Relaxed structures from a DFT study of interstitial Co in ZrO2 (Pca21)

They can include metastable forms and reference structures, such as a clean host or a free molecule. Learned potentials proposed many of the starting structures, and made any amorphous part.

A periodic cell (CoO64Zr32, net moment 1 μB), relaxed in HSE06 with forces of up to 0.11 eV/Å left:
97
Lattice="10.5722 0 0 5.2861 -10.1442 0 5.2861 0 -10.1948" pbc="T T T"
Zr 13.373 -6.288 -10.182
O 19.943 -9.946 -8.953
O 14.627 -9.975 -8.941
O 17.3 -5.261 -8.926
O 12.036 -5.183 -8.931
O 9.36 -4.863 -8.947
O 14.661 -4.895 -8.924
O 6.709 -0.157 -8.942
O 11.957 -0.214 -8.943
O 11.378 -7.77 -8.583
O 16.538 -7.938 -8.428
O 8.656 -7.279 -8.372
O 13.935 -7.279 -8.383
O 6.021 -2.872 -8.396
O 11.288 -2.873 -8.376
O 8.634 -2.198 -8.383
O 13.947 -2.181 -8.398
Zr 15.678 -6.255 -7.651
Zr 10.448 -6.097 -7.668
Zr 7.749 -3.884 -7.651
Zr 10.379 -1.189 -7.665
Zr 12.985 -8.965 -7.614
Zr 18.16 -8.979 -7.646
Zr 13.084 -3.849 -7.649
Zr 5.155 -1.166 -7.628
Co 10.007 -8.585 -7.491
O 9.117 -9.994 -6.394
O 14.44 -9.963 -6.379
O 6.507 -5.275 -6.384
O 11.81 -5.232 -6.369
O 9.166 -4.883 -6.389
O 14.436 -4.898 -6.378
O 11.751 -0.192 -6.376
O 6.616 -0.368 -6.288
O 9.89 -7.281 -5.882
O 7.188 -7.955 -5.846
O 12.539 -7.966 -5.82
O 15.153 -7.269 -5.838
O 7.248 -2.947 -5.806
O 12.513 -2.873 -5.831
O 4.582 -2.228 -5.84
O 9.872 -2.212 -5.84
Zr 10.821 -9.021 -5.085
Zr 15.996 -8.971 -5.094
Zr 8.116 -6.276 -5.128
Zr 13.404 -6.262 -5.095
Zr 5.474 -3.903 -5.103
Zr 10.754 -3.881 -5.086
Zr 8.132 -1.224 -5.094
Zr 13.395 -1.208 -5.092
O 9.389 -10.004 -3.835
O 14.666 -10.001 -3.823
O 6.744 -5.281 -3.83
O 12.027 -5.255 -3.825
O 9.382 -4.921 -3.837
O 14.67 -4.916 -3.829
O 6.756 -0.192 -3.791
O 12.023 -0.191 -3.844
O 6.004 -7.97 -3.29
O 11.32 -7.939 -3.283
O 8.67 -7.302 -3.345
O 13.954 -7.293 -3.306
O 6.011 -2.896 -3.282
O 11.305 -2.886 -3.291
O 3.37 -2.221 -3.291
O 8.669 -2.241 -3.273
Zr 7.787 -8.971 -2.596
Zr 5.137 -6.273 -2.56
Zr 10.415 -6.274 -2.555
Zr 7.775 -3.916 -2.554
Zr 5.14 -1.206 -2.554
Zr 10.415 -1.214 -2.556
Zr 13.06 -8.957 -2.539
Zr 13.067 -3.903 -2.546
O 9.137 -9.981 -1.295
O 14.436 -9.987 -1.291
O 6.49 -5.255 -1.272
O 11.781 -5.26 -1.278
O 3.855 -4.915 -1.282
O 9.128 -4.92 -1.274
O 1.227 -0.198 -1.301
O 6.496 -0.181 -1.276
O 7.224 -7.946 -0.816
O 4.551 -7.297 -0.777
O 9.842 -7.291 -0.763
O 12.493 -7.955 -0.734
O 1.937 -2.883 -0.743
O 7.221 -2.864 -0.749
O 4.573 -2.197 -0.74
O 9.866 -2.212 -0.742
Zr 5.482 -8.968 -0.09
Zr 10.703 -8.982 -0.029
Zr 13.384 -6.278 -0.005
Zr 5.468 -3.866 -0.02
Zr 10.748 -3.895 -0.003
Zr 2.805 -1.187 -0.007
Zr 8.105 -1.192 -0.009

A periodic cell (CoO64Zr32, charge -1), relaxed in HSE06 with forces of up to 0.17 eV/Å left:
97
Lattice="10.5722 0 0 5.2861 -10.1442 0 5.2861 0 -10.1948" pbc="T T T"
Zr 13.353 -6.31 -10.156
Zr 18.686 -6.285 -10.186
Zr 10.733 -3.9 -10.163
Zr 16.025 -3.907 -10.192
O 14.637 -10 -8.97
O 19.937 -10.029 -9.03
O 6.731 -0.212 -8.996
O 17.309 -5.29 -8.915
O 12.052 -5.196 -8.901
O 9.373 -4.942 -8.911
O 14.671 -4.908 -8.907
O 11.965 -0.213 -8.947
O 11.399 -7.787 -8.686
O 16.547 -7.948 -8.409
O 13.939 -7.285 -8.363
O 6.038 -2.896 -8.405
O 11.289 -2.872 -8.363
O 8.662 -2.232 -8.407
O 13.951 -2.202 -8.394
O 8.692 -7.329 -8.335
Zr 18.191 -8.973 -7.66
Co 10.157 -8.717 -7.705
Zr 7.77 -3.91 -7.654
Zr 5.185 -1.172 -7.664
Zr 10.379 -1.182 -7.672
Zr 12.909 -8.978 -7.619
Zr 15.676 -6.264 -7.642
Zr 13.076 -3.859 -7.646
Zr 10.44 -6.252 -7.513
O 9.203 -9.878 -6.471
O 14.457 -9.951 -6.401
O 6.503 -5.264 -6.371
O 9.158 -4.857 -6.36
O 14.446 -4.875 -6.364
O 11.795 -0.197 -6.391
O 11.831 -5.23 -6.337
O 6.642 -0.376 -6.312
O 7.218 -7.955 -5.845
O 12.552 -7.936 -5.807
O 15.166 -7.247 -5.815
O 7.245 -2.938 -5.815
O 12.513 -2.863 -5.813
O 4.581 -2.18 -5.841
O 9.875 -2.196 -5.83
O 9.895 -7.078 -5.569
Zr 10.789 -8.931 -5.175
Zr 16.003 -8.968 -5.118
Zr 8.091 -6.243 -5.071
Zr 13.409 -6.234 -5.08
Zr 5.476 -3.877 -5.104
Zr 10.742 -3.886 -5.082
Zr 8.124 -1.203 -5.103
Zr 13.406 -1.184 -5.122
O 9.364 -9.97 -3.889
O 14.654 -9.981 -3.85
O 12.003 -0.193 -3.874
O 6.711 -5.244 -3.797
O 12.016 -5.243 -3.809
O 9.349 -4.858 -3.787
O 14.662 -4.891 -3.814
O 6.731 -0.16 -3.824
O 5.986 -7.964 -3.311
O 13.934 -7.271 -3.294
O 6.008 -2.865 -3.296
O 11.291 -2.887 -3.281
O 3.351 -2.195 -3.307
O 8.638 -2.214 -3.264
O 11.298 -7.932 -3.25
O 8.607 -7.249 -3.247
Zr 7.776 -8.973 -2.616
Zr 13.035 -8.951 -2.558
Zr 5.125 -6.272 -2.552
Zr 10.388 -6.272 -2.553
Zr 5.134 -1.175 -2.593
Zr 10.396 -1.209 -2.58
Zr 7.763 -3.899 -2.519
Zr 13.058 -3.891 -2.541
O 9.146 -9.983 -1.327
O 14.422 -10.006 -1.335
O 11.769 -5.267 -1.27
O 3.837 -4.926 -1.266
O 1.236 -0.222 -1.34
O 6.492 -0.193 -1.291
O 6.462 -5.267 -1.246
O 9.104 -4.931 -1.242
O 7.229 -7.966 -0.843
O 4.542 -7.322 -0.793
O 4.584 -2.224 -0.769
O 9.86 -2.234 -0.762
O 12.507 -7.975 -0.707
O 9.852 -7.29 -0.73
O 1.937 -2.899 -0.743
O 7.212 -2.892 -0.721
Zr 5.488 -8.998 -0.129
Zr 10.708 -8.985 -0.031
Zr 2.833 -1.207 -0.038
Zr 8.102 -1.204 -0.026

A periodic cell (CoO64Zr32, charge -2, net moment 1 μB), relaxed in HSE06 with forces of up to 0.14 eV/Å left:
97
Lattice="10.5722 0 0 5.2861 -10.1442 0 5.2861 0 -10.1948" pbc="T T T"
Zr 18.687 -6.283 -10.19
Zr 10.733 -3.884 -10.152
Zr 16.01 -3.91 -10.174
Zr 13.289 -6.38 -10.082
O 14.659 -10.019 -8.995
O 19.933 -9.984 -9.01
O 6.738 -0.214 -9.013
O 11.546 -7.623 -8.894
O 17.315 -5.295 -8.909
O 12.076 -5.121 -8.896
O 9.363 -4.932 -8.928
O 14.681 -4.918 -8.892
O 11.982 -0.209 -8.945
O 16.558 -7.958 -8.396
O 6.035 -2.896 -8.395
O 11.29 -2.849 -8.357
O 8.658 -2.233 -8.409
O 13.959 -2.196 -8.417
O 8.7 -7.338 -8.35
O 13.961 -7.283 -8.311
Co 10.189 -8.637 -7.823
Zr 7.767 -3.902 -7.654
Zr 10.371 -1.172 -7.672
Zr 12.845 -8.95 -7.595
Zr 18.213 -8.988 -7.647
Zr 15.691 -6.267 -7.636
Zr 13.1 -3.841 -7.638
Zr 5.175 -1.133 -7.648
Zr 10.468 -6.236 -7.519
O 9.099 -10.006 -6.416
O 14.438 -9.958 -6.405
O 6.519 -5.271 -6.364
O 14.458 -4.878 -6.359
O 9.173 -4.845 -6.358
O 11.761 -0.191 -6.4
O 11.854 -5.241 -6.323
O 6.633 -0.393 -6.298
O 7.226 -7.964 -5.84
O 15.176 -7.239 -5.803
O 7.254 -2.947 -5.807
O 12.5 -2.877 -5.82
O 4.579 -2.22 -5.834
O 9.874 -2.199 -5.821
O 12.57 -7.952 -5.742
O 9.891 -7.082 -5.575
Zr 10.771 -8.93 -5.202
Zr 15.987 -8.973 -5.131
Zr 8.101 -6.244 -5.076
Zr 13.413 -6.232 -5.072
Zr 5.482 -3.881 -5.1
Zr 10.739 -3.897 -5.079
Zr 8.12 -1.202 -5.102
Zr 13.388 -1.21 -5.111
O 9.361 -9.981 -3.886
O 14.644 -9.981 -3.852
O 11.983 -0.206 -3.888
O 6.72 -5.256 -3.783
O 12.014 -5.247 -3.797
O 9.351 -4.863 -3.775
O 14.665 -4.894 -3.811
O 6.723 -0.164 -3.815
O 5.979 -7.972 -3.332
O 8.615 -7.261 -3.267
O 13.931 -7.267 -3.286
O 6.007 -2.871 -3.291
O 11.293 -2.884 -3.286
O 3.353 -2.204 -3.286
O 8.636 -2.221 -3.257
O 11.284 -7.934 -3.223
Zr 7.783 -8.993 -2.658
Zr 13.027 -8.945 -2.561
Zr 5.129 -6.277 -2.555
Zr 5.14 -1.177 -2.593
Zr 10.388 -1.211 -2.584
Zr 10.367 -6.278 -2.522
Zr 7.765 -3.912 -2.496
Zr 13.05 -3.896 -2.531
O 1.247 -0.235 -1.355
O 9.151 -9.983 -1.338
O 14.429 -10.003 -1.335
O 11.753 -5.266 -1.257
O 3.822 -4.93 -1.27
O 6.497 -0.192 -1.288
O 6.432 -5.263 -1.229
O 9.07 -4.95 -1.22
O 7.243 -7.973 -0.943
O 4.529 -7.328 -0.819
O 4.585 -2.222 -0.768
O 9.863 -2.236 -0.764
O 12.501 -7.968 -0.711
O 9.832 -7.298 -0.695
O 1.935 -2.905 -0.734
O 7.212 -2.87 -0.725
Zr 5.526 -8.971 -0.151
Zr 10.715 -8.987 -0.026
Zr 2.834 -1.202 -0.047
Zr 8.111 -1.192 -0.027

A periodic cell (CoO64Zr32, charge -3), relaxed in HSE06 with forces of up to 0.10 eV/Å left:
97
Lattice="10.5722 0 0 5.2861 -10.1442 0 5.2861 0 -10.1948" pbc="T T T"
Zr 10.735 -3.874 -10.166
Zr 15.995 -3.899 -10.178
Zr 13.289 -6.411 -10.064
O 14.661 -10.009 -9.005
O 19.922 -10.009 -9.023
O 9.359 -4.897 -8.954
O 6.74 -0.221 -9.018
O 11.997 -0.21 -8.951
O 11.677 -7.589 -8.924
O 17.312 -5.268 -8.929
O 12.082 -5.104 -8.921
O 14.687 -4.936 -8.905
O 16.601 -7.949 -8.413
O 8.67 -7.275 -8.408
O 6.019 -2.88 -8.396
O 11.288 -2.845 -8.363
O 8.653 -2.218 -8.412
O 13.957 -2.22 -8.448
O 14.011 -7.303 -8.305
Co 10.143 -8.502 -8.023
Zr 15.72 -6.288 -7.656
Zr 7.761 -3.879 -7.675
Zr 13.107 -3.855 -7.653
Zr 10.386 -1.156 -7.683
Zr 5.136 -1.097 -7.656
Zr 18.34 -9 -7.599
Zr 12.83 -8.95 -7.635
Zr 10.448 -6.234 -7.565
O 14.418 -9.96 -6.423
O 6.528 -5.283 -6.374
O 14.453 -4.907 -6.376
O 9.166 -4.835 -6.376
O 11.743 -0.207 -6.39
O 11.852 -5.262 -6.345
O 6.605 -0.373 -6.334
O 3.764 -0.035 -6.33
O 7.257 -7.976 -5.808
O 12.512 -7.964 -5.793
O 15.175 -7.256 -5.811
O 7.249 -2.944 -5.818
O 12.488 -2.917 -5.839
O 4.566 -2.285 -5.839
O 9.871 -2.2 -5.826
O 9.89 -7.066 -5.596
Zr 10.678 -8.945 -5.287
Zr 15.992 -8.985 -5.15
Zr 13.397 -6.252 -5.105
Zr 8.101 -6.233 -5.083
Zr 5.473 -3.898 -5.11
Zr 10.726 -3.915 -5.107
Zr 13.343 -1.275 -5.067
Zr 8.107 -1.2 -5.126
O 9.345 -9.983 -3.878
O 14.626 -9.98 -3.876
O 11.96 -0.211 -3.879
O 6.718 -5.262 -3.789
O 12 -5.257 -3.817
O 9.347 -4.865 -3.788
O 14.649 -4.905 -3.832
O 6.699 -0.177 -3.848
O 5.964 -7.977 -3.344
O 11.26 -7.944 -3.253
O 8.611 -7.262 -3.28
O 13.915 -7.274 -3.312
O 5.994 -2.877 -3.295
O 11.293 -2.875 -3.315
O 3.353 -2.218 -3.256
O 8.627 -2.218 -3.273
Zr 7.774 -8.998 -2.664
Zr 12.999 -8.949 -2.601
Zr 5.125 -6.281 -2.569
Zr 5.137 -1.166 -2.601
Zr 10.377 -1.201 -2.592
Zr 10.356 -6.293 -2.534
Zr 7.759 -3.912 -2.501
Zr 13.029 -3.914 -2.54
O 14.414 -9.993 -1.358
O 1.251 -0.253 -1.357
O 9.148 -9.978 -1.343
O 11.736 -5.257 -1.275
O 3.812 -4.921 -1.296
O 6.494 -0.182 -1.302
O 6.419 -5.25 -1.248
O 9.067 -4.943 -1.235
O 7.241 -7.958 -0.982
O 12.498 -7.949 -0.757
O 4.532 -7.302 -0.831
O 4.59 -2.209 -0.765
O 9.859 -2.233 -0.786
O 9.833 -7.297 -0.695
O 1.932 -2.913 -0.738
O 7.208 -2.859 -0.745
Zr 5.524 -8.945 -0.136
Zr 2.829 -1.196 -0.062
Zr 10.742 -8.976 -0.005
Zr 13.389 -6.27 -0.018
Zr 8.1 -1.175 -0.038

A periodic cell (CoO64Zr32, charge +1), relaxed in HSE06 with forces of up to 0.18 eV/Å left:
97
Lattice="10.5722 0 0 5.2861 -10.1442 0 5.2861 0 -10.1948" pbc="T T T"
Zr 10.707 -8.968 -10.171
Zr 16.234 -8.929 -10.191
Zr 8.046 -1.229 -10.157
Co 13.823 -8.697 -9.974
O 14.692 -9.973 -8.926
O 19.931 -9.977 -8.909
O 17.295 -5.261 -8.937
O 12 -5.234 -8.929
O 9.367 -4.9 -8.928
O 14.634 -4.93 -8.929
O 6.646 -0.298 -8.85
O 12.059 -0.166 -8.916
O 13.858 -7.399 -8.541
O 11.245 -7.984 -8.375
O 16.615 -7.932 -8.388
O 8.645 -7.279 -8.403
O 5.983 -2.925 -8.37
O 11.281 -2.859 -8.397
O 8.637 -2.224 -8.387
O 13.93 -2.226 -8.394
Zr 15.696 -6.273 -7.668
Zr 12.955 -9.029 -7.573
Zr 18.37 -8.963 -7.616
Zr 10.391 -6.277 -7.647
Zr 7.754 -3.907 -7.646
Zr 13.031 -3.881 -7.634
Zr 5.096 -1.225 -7.641
Zr 10.402 -1.199 -7.636
O 14.385 -10.01 -6.36
O 6.467 -5.284 -6.392
O 11.759 -5.258 -6.379
O 9.117 -4.925 -6.378
O 14.403 -4.931 -6.394
O 11.75 -0.181 -6.378
O 9.113 -10.005 -6.345
O 6.448 -0.197 -6.33
O 9.826 -7.305 -5.859
O 15.094 -7.32 -5.93
O 9.842 -2.226 -5.851
O 7.198 -7.966 -5.821
O 12.455 -7.943 -5.833
O 7.202 -2.905 -5.832
O 12.48 -2.883 -5.844
O 4.543 -2.24 -5.831
Zr 10.707 -8.967 -5.067
Zr 15.993 -8.969 -5.124
Zr 8.085 -6.276 -5.101
Zr 13.365 -6.268 -5.104
Zr 5.432 -3.914 -5.119
Zr 10.714 -3.902 -5.099
Zr 8.075 -1.221 -5.087
Zr 13.365 -1.222 -5.088
O 9.35 -9.983 -3.781
O 14.649 -9.98 -3.825
O 12.002 -5.257 -3.836
O 6.71 -5.248 -3.835
O 9.352 -4.908 -3.834
O 14.644 -4.907 -3.838
O 6.718 -0.185 -3.821
O 11.986 -0.194 -3.836
O 11.302 -7.95 -3.291
O 5.996 -7.939 -3.325
O 8.659 -7.291 -3.309
O 13.953 -7.291 -3.33
O 5.995 -2.858 -3.308
O 11.283 -2.876 -3.298
O 3.353 -2.207 -3.278
O 8.647 -2.2 -3.285
Zr 7.726 -8.963 -2.626
Zr 13.079 -8.98 -2.587
Zr 5.119 -6.26 -2.561
Zr 10.42 -6.271 -2.554
Zr 7.754 -3.874 -2.58
Zr 13.037 -3.899 -2.566
Zr 5.125 -1.219 -2.544
Zr 10.412 -1.19 -2.541
O 14.419 -9.971 -1.274
O 6.494 -5.218 -1.292
O 11.797 -5.241 -1.287
O 3.861 -4.883 -1.285
O 9.152 -4.835 -1.301
O 6.516 -0.193 -1.29
O 1.182 -0.138 -1.268
O 9.04 -9.893 -1.201
O 12.564 -7.921 -0.787
O 7.206 -7.843 -0.809
O 4.594 -7.271 -0.753
O 1.905 -2.874 -0.754
O 7.202 -2.871 -0.75
O 9.914 -7.216 -0.746
O 4.551 -2.175 -0.745
O 9.869 -2.191 -0.725
Zr 13.406 -6.233 -0.006
Zr 8.081 -6.103 -0.049
Zr 5.437 -3.86 -0.006
Zr 10.744 -3.891 -0.006
Zr 8.107 -1.205 -0.008

A periodic cell (CoO64Zr32, charge +1), relaxed in HSE06 with forces of up to 0.11 eV/Å left:
97
Lattice="10.5722 0 0 5.2861 -10.1442 0 5.2861 0 -10.1948" pbc="T T T"
Zr 10.702 -8.959 -10.179
Zr 16.226 -8.957 -10.18
Zr 8.062 -1.259 -10.165
Co 13.809 -8.663 -9.985
O 14.714 -9.999 -8.922
O 19.957 -9.984 -8.909
O 17.29 -5.254 -8.933
O 11.998 -5.226 -8.923
O 9.365 -4.907 -8.925
O 14.64 -4.91 -8.93
O 6.72 -0.216 -8.88
O 12.075 -0.168 -8.911
O 13.88 -7.342 -8.477
O 11.261 -7.956 -8.381
O 16.614 -7.935 -8.392
O 8.648 -7.287 -8.41
O 6.005 -2.887 -8.397
O 11.294 -2.851 -8.406
O 8.65 -2.241 -8.399
O 13.942 -2.225 -8.393
Zr 15.686 -6.274 -7.666
Zr 18.372 -8.96 -7.613
Zr 10.393 -6.274 -7.642
Zr 7.755 -3.908 -7.644
Zr 13.036 -3.876 -7.631
Zr 5.118 -1.211 -7.645
Zr 10.409 -1.204 -7.631
Zr 12.979 -8.989 -7.539
O 9.117 -10.002 -6.352
O 14.387 -10.01 -6.354
O 6.462 -5.273 -6.388
O 11.757 -5.253 -6.374
O 9.11 -4.925 -6.373
O 14.405 -4.922 -6.387
O 11.755 -0.18 -6.377
O 6.45 -0.184 -6.338
O 9.82 -7.306 -5.861
O 15.09 -7.323 -5.921
O 9.838 -2.233 -5.852
O 7.194 -7.958 -5.828
O 12.449 -7.936 -5.818
O 7.196 -2.891 -5.844
O 12.477 -2.88 -5.846
O 4.548 -2.235 -5.846
Zr 10.698 -8.964 -5.065
Zr 15.994 -8.971 -5.121
Zr 8.079 -6.276 -5.094
Zr 13.367 -6.26 -5.101
Zr 5.432 -3.904 -5.113
Zr 10.711 -3.907 -5.093
Zr 8.077 -1.222 -5.081
Zr 13.368 -1.22 -5.094
O 9.349 -9.987 -3.801
O 14.65 -9.984 -3.819
O 12.002 -5.261 -3.83
O 6.709 -5.25 -3.83
O 9.352 -4.917 -3.825
O 14.643 -4.914 -3.834
O 6.716 -0.183 -3.822
O 11.989 -0.196 -3.839
O 11.29 -7.957 -3.28
O 5.992 -7.942 -3.339
O 8.655 -7.304 -3.311
O 13.948 -7.29 -3.327
O 5.997 -2.855 -3.312
O 11.284 -2.878 -3.301
O 3.356 -2.218 -3.294
O 8.648 -2.209 -3.29
Zr 7.721 -8.975 -2.619
Zr 13.075 -8.978 -2.583
Zr 5.12 -6.27 -2.555
Zr 7.751 -3.878 -2.576
Zr 13.037 -3.904 -2.568
Zr 10.406 -6.283 -2.546
Zr 5.116 -1.207 -2.544
Zr 10.417 -1.193 -2.543
O 14.416 -9.972 -1.269
O 11.779 -5.255 -1.283
O 6.481 -5.21 -1.287
O 3.848 -4.892 -1.285
O 9.142 -4.854 -1.294
O 6.521 -0.204 -1.286
O 1.179 -0.138 -1.272
O 9.062 -9.949 -1.243
O 12.548 -7.924 -0.786
O 7.153 -7.82 -0.848
O 4.573 -7.277 -0.756
O 1.908 -2.881 -0.766
O 7.206 -2.874 -0.751
O 4.552 -2.195 -0.753
O 9.867 -7.259 -0.73
O 9.87 -2.198 -0.735
Zr 13.395 -6.236 -0.006
Zr 8.062 -6.108 -0.032
Zr 5.434 -3.87 -0.001
Zr 10.737 -3.893 -0.008
Zr 8.114 -1.215 -0.003

A periodic cell (CoO64Zr32, charge +2, net moment 3 μB), relaxed in HSE06 with forces of up to 0.12 eV/Å left:
97
Lattice="10.5722 0 0 5.2861 -10.1442 0 5.2861 0 -10.1948" pbc="T T T"
Zr 18.682 -6.304 -10.186
Zr 8.097 -1.189 -10.194
O 14.671 -9.968 -8.904
O 20.034 -9.967 -8.893
O 17.316 -5.281 -8.916
O 12.017 -5.22 -8.934
O 9.354 -4.88 -8.944
O 14.659 -4.893 -8.936
O 11.978 -0.219 -8.937
O 6.779 -0.131 -8.938
O 16.51 -7.911 -8.452
O 11.354 -7.826 -8.476
O 13.927 -7.261 -8.404
O 6.025 -2.903 -8.448
O 11.284 -2.885 -8.409
O 8.64 -2.224 -8.419
O 13.941 -2.215 -8.421
O 8.703 -7.351 -8.337
Zr 15.682 -6.223 -7.653
Zr 10.444 -6.074 -7.687
Zr 7.761 -3.895 -7.666
Zr 13.058 -3.875 -7.652
Zr 18.061 -8.96 -7.634
Zr 13.102 -8.945 -7.627
Zr 5.122 -1.334 -7.624
Zr 10.365 -1.234 -7.647
Co 10.07 -8.746 -7.423
O 11.5 -10.077 -6.468
O 8.912 -10.02 -6.426
O 6.49 -5.213 -6.373
O 11.78 -5.215 -6.371
O 9.136 -4.921 -6.384
O 14.419 -4.894 -6.375
O 11.601 -0.12 -6.366
O 14.286 -10.038 -6.334
O 9.901 -7.359 -5.956
O 17.718 -7.904 -5.857
O 15.131 -7.291 -5.887
O 7.144 -2.774 -5.942
O 12.473 -2.833 -5.889
O 4.545 -2.232 -5.863
O 12.524 -7.91 -5.804
O 9.835 -2.254 -5.849
Zr 8.092 -6.276 -5.12
Zr 13.405 -6.266 -5.089
Zr 5.449 -3.899 -5.094
Zr 10.757 -3.879 -5.075
Zr 13.352 -1.211 -5.084
Zr 15.964 -8.929 -5.036
Zr 8.122 -1.262 -5.029
Zr 10.788 -8.877 -4.855
O 9.41 -10.022 -3.817
O 14.698 -10.012 -3.774
O 6.766 -5.266 -3.837
O 12.039 -5.255 -3.814
O 9.383 -4.918 -3.831
O 14.698 -4.917 -3.813
O 12.047 -0.167 -3.834
O 6.786 -0.149 -3.839
O 8.772 -7.366 -3.43
O 6.064 -7.939 -3.285
O 14.008 -7.322 -3.324
O 6.071 -2.862 -3.341
O 11.34 -2.876 -3.315
O 8.705 -2.254 -3.304
O 3.404 -2.246 -3.319
O 11.395 -7.913 -3.184
Zr 7.814 -8.97 -2.579
Zr 7.79 -3.916 -2.552
Zr 13.138 -8.968 -2.501
Zr 5.152 -6.272 -2.537
Zr 10.428 -6.224 -2.53
Zr 13.098 -3.903 -2.539
Zr 5.152 -1.234 -2.543
Zr 10.46 -1.23 -2.537
O 9.161 -9.983 -1.276
O 11.809 -5.274 -1.268
O 6.516 -5.246 -1.281
O 3.868 -4.934 -1.27
O 9.159 -4.921 -1.286
O 1.255 -0.2 -1.304
O 6.526 -0.194 -1.297
O 14.474 -9.997 -1.242
O 7.231 -7.942 -0.799
O 4.572 -7.313 -0.767
O 9.845 -7.295 -0.785
O 1.935 -2.874 -0.766
O 7.219 -2.86 -0.773
O 4.575 -2.221 -0.777
O 9.861 -2.234 -0.761
O 12.53 -7.985 -0.696
Zr 5.512 -8.99 -0.098
Zr 10.718 -8.989 -0.051
Zr 8.108 -6.279 -0.001
Zr 5.466 -3.874 -0.032
Zr 10.759 -3.909 -0.03
Zr 8.105 -1.211 -0.004

A periodic cell (CoO64Zr32, charge +2, net moment 1 μB), relaxed in DD-RSH-CAM:
97
Lattice="10.5722 0 0 5.2861 -10.1442 0 5.2861 0 -10.1948" pbc="T T T"
Zr 10.698 -8.947 -10.153
Zr 16.346 -8.921 -10.155
Zr 18.696 -6.221 -10.182
Zr 10.738 -3.871 -10.187
Zr 8.065 -1.354 -10.159
Zr 13.425 -1.241 -10.177
Co 13.784 -8.792 -9.969
O 12.306 -10.081 -9.007
O 14.911 -9.996 -9.002
O 20.109 -10.064 -8.875
O 12.035 -5.192 -8.909
O 17.328 -5.19 -8.915
O 14.68 -4.955 -8.921
O 9.397 -4.903 -8.909
O 12.23 -0.087 -8.903
O 13.888 -7.407 -8.551
O 11.334 -2.797 -8.458
O 6.096 -2.749 -8.521
O 11.274 -7.893 -8.356
O 16.674 -7.87 -8.406
O 8.68 -7.309 -8.446
O 13.979 -2.283 -8.419
O 8.689 -2.24 -8.422
Zr 18.407 -8.915 -7.551
Zr 10.382 -6.27 -7.616
Zr 15.699 -6.275 -7.641
Zr 7.769 -3.888 -7.624
Zr 13.028 -3.868 -7.604
Zr 5.104 -1.275 -7.565
Zr 10.429 -1.198 -7.631
Zr 12.981 -8.862 -7.403
O 14.351 -10.028 -6.372
O 6.423 -5.244 -6.377
O 11.721 -5.233 -6.351
O 14.376 -4.936 -6.37
O 6.406 -0.127 -6.381
O 11.712 -0.142 -6.378
O 9.069 -10.03 -6.306
O 9.064 -4.931 -6.349
O 14.994 -7.382 -5.996
O 9.754 -7.346 -5.887
O 12.426 -2.851 -5.881
O 7.122 -2.835 -5.91
O 4.489 -2.278 -5.869
O 9.797 -2.256 -5.895
O 12.37 -7.889 -5.752
O 17.704 -7.917 -5.833
Zr 15.968 -8.963 -5.111
Zr 8.065 -6.276 -5.059
Zr 13.353 -6.23 -5.06
Zr 5.42 -3.906 -5.08
Zr 10.68 -3.892 -5.071
Zr 8.061 -1.233 -5.088
Zr 13.323 -1.237 -5.065
Zr 10.646 -8.97 -5.031
O 9.331 -10.01 -3.772
O 14.639 -9.998 -3.822
O 11.996 -5.256 -3.809
O 6.715 -5.227 -3.817
O 9.365 -4.952 -3.806
O 14.644 -4.936 -3.828
O 6.707 -0.182 -3.841
O 11.975 -0.185 -3.846
O 8.651 -2.249 -3.358
O 11.277 -7.967 -3.265
O 5.995 -7.927 -3.343
O 8.653 -7.33 -3.319
O 13.959 -7.313 -3.347
O 11.293 -2.857 -3.335
O 6.005 -2.845 -3.329
O 3.365 -2.257 -3.33
Zr 7.702 -8.994 -2.622
Zr 13.073 -8.991 -2.594
Zr 7.755 -3.873 -2.561
Zr 13.03 -3.911 -2.568
Zr 5.111 -6.281 -2.534
Zr 10.398 -6.312 -2.522
Zr 5.107 -1.217 -2.526
Zr 10.398 -1.195 -2.536
O 11.748 -5.267 -1.261
O 6.481 -5.223 -1.27
O 3.833 -4.906 -1.281
O 9.13 -4.905 -1.281
O 6.489 -0.188 -1.281
O 1.095 -0.114 -1.291
O 8.95 -10.018 -1.244
O 14.37 -9.992 -1.25
O 7.207 -7.864 -0.784
O 12.589 -7.888 -0.822
O 4.594 -7.275 -0.763
O 7.197 -2.862 -0.785
O 12.451 -2.889 -0.828
O 9.839 -2.251 -0.797
O 4.536 -2.236 -0.783
O 9.838 -7.37 -0.713
Zr 8.058 -6.101 -0.014
Zr 10.736 -3.899 -0.009
